Benchmark for C5H10N2O7P2 (P-1)

Volume. In the lab it is 9.14 Å³/atom (298 K, diffraction). Calculations give 9.064 Å³/atom with rVV10, 8.864 Å³/atom with r²SCAN+D3(BJ), 8.903 Å³/atom with PET-MAD-S 1.6+D3(BJ) (machine-learned potential), 8.89 Å³/atom with r²SCAN+rVV10, 8.904 Å³/atom with r²SCAN+D4 and 8.906 Å³/atom with HSE06+D3.